Calculated properties

crystal; space group; system; functional; result; measured
Pb2ZrTiO6; P4mm; -3% biaxial strain in the (001) plane, other dimensions held; SevenNet-l3i5+D3(BJ) (machine-learned potential); "E(ε) − E(0) 25.92 meV/atom; avg. in-plane stress (+ = tension) -10.73 GPa"; -
CdCl₂ (cadmium chloride); R3̄m; shear strain of +4.5% between the [11̄00] and [0001] directions; LDA; calculated direct gap Eg,dir 3.335 eV; unstrained CdCl2 (R-3m): band gap 6.4 eV (single crystal, near-normal-incidence reflectance)
LiAgMnF6; P-3; -; r2SCAN; magnetic moment per atom 0.33 μ_B/atom; -
Ruddlesden–Popper Sr3Ti2O7; I4/mmm; +2% biaxial strain in the (001) plane, other dimensions held; AM05; electron effective mass m* 0.62 m0; -